Calculated properties

Calculations on Cu₆MnO₈ (Fm-3m) with PBEsol yield a density of states within about 0.4 eV of the Fermi level of 0.605 states/eV per atom, a spin polarisation near the Fermi level of -0.39 % and a largest spin moment on one atom of 2.347 μB. With r2SCAN+D3(BJ), we obtain for ordered NbSe₀.₇₅S₁.₂₅ (Cm) (Cm order with 58% unlike pairs) a density of states within about 0.4 eV of the Fermi level of 0.518 states/eV per atom. Calculations on BaTa₄S₆ (P4/mmm) with LDA (remark: doubtful: it includes the strain energy of another functional's geometry) yield an energy of formation of -1.2 eV/atom. Calculations on KHgSe (C2/m) with MACE-MPA-0 (machine-learned potential) yield a volume of 32 Å³/atom. With GAM, we obtain for HfZrTi₂Te₈ (P2/m) (-1.5% uniaxial strain along [100]) a density of states within about 0.4 eV of the Fermi level of 0.461 states/eV per atom. With PBEsol, we obtain for ordered YAs₀.₇₅P₀.₂₅ (Pm-3m) (on the lattice of Pu4As3P) a mean distance to the nearest neighbour of 2.859 Å and a mean distance from the Y site to its 6 nearest neighbours of 2.859 Å. With PBEsol, we obtain for Ge6Se5Te (C2/m) an energy of formation of -0.2 eV/atom. Calculations on VTi₄S₆Se₄ (P3m1) with rVV10 yield a density of 4.070 g/cm³, a mean distance to the nearest neighbour of 2.477 Å, a lattice constant a of 3.465 Å, a lattice constant c of 29.45 Å and a mean distance from the Ti site to its 6 nearest neighbours of 2.492 Å. With PBEsol+SOC, we obtain for Mg₅Pt₆Al (Immm) a density of states within about 0.4 eV of the Fermi level of 0.235 states/eV per atom. With SCAN, we obtain for HgTl4P4Te (R3m) a calculated band gap of 0.0 eV. With PBEsol+D3, we obtain for Ag₃P₁₁ (Cm) (+2% biaxial strain in the (100) plane) a calculated band gap of 0.8 eV. Calculations on Cu₂In₃Bi (Fmm2) with PET-OMat-S (machine-learned potential) yield a shear modulus (Hill average) of 12.83 GPa, a Young's modulus (Hill average) of 35.54 GPa, a Poisson's ratio (Hill average) of 0.386, a longitudinal speed of sound in a polycrystal of 2.808 km/s, a transverse speed of sound in a polycrystal of 1.212 km/s and an elastic Debye temperature of 146.4 K. With GFN1-xTB (tight binding), we obtain for B₆As₅Sb (Cm) (on the lattice of B6P5Sb) a hole mass (harmonic mean over directions) of 0.213 m_e. Calculations on MgAuAs (P6₃/mmc) with LDA yield a calculated band gap of 0.0 eV. With vdW-DF-C09, we obtain for NiSi₂P₃ (Imm2) (-1.5% uniaxial strain along [001]) a calculated band gap of 0.0 eV. With PBEsol, we obtain for Au₂CuSbS₄ (I-42m) a volume of 22 Å³/atom. With r²SCAN, we obtain for BaMoS₄ (I4₁/a) (+2.4% biaxial strain in the (001) plane, other dimensions held) an energy relative to the unstrained cell of 6.744 meV/atom and a mean in-plane stress, positive in tension of 1.579 GPa. Calculations on MgW₅Se₈ (F-43m) with PET-OMat-S (machine-learned potential) yield a volume of 22 Å³/atom. With HSE06, we obtain for Ag₂LiSbTe₄ (I-42m) a calculated band gap of 0.8 eV. Calculations on Cr₂CdC (Cm) (spins up-up-down) with PBEsol (remark: doubtful) yield a net moment of 0.1 μB/atom. With r²SCAN, we obtain for cubic perovskite SrFeO₃ (+2% biaxial strain in the (001) plane, other dimensions held) a mean distance to the nearest neighbour of 2.097 Å, a shortest distance from Sr to its first shell of neighbours of 2.738 Å and a longest distance from Sr to its first shell of neighbours of 2.765 Å. Measurements on Sb2O3 (Fd-3m) at ambient pressure find a volume of 17.10 Å³/atom (diffraction). With rev-vdW-DF2, we obtain for Sb2O3 (P21/m) (at 2 GPa) a volume of 16 Å³/atom. Calculations on PdAgCuO₄ (Imma) (+0.5% biaxial strain in the (001) plane) with PBEsol yield a volume of 12 Å³/atom. With PET-OMat-S (machine-learned potential), we obtain for V2FePtNi4Pd4 (P1) a lowest optical phonon at the zone centre (negative if imaginary) of 73.32 cm⁻¹.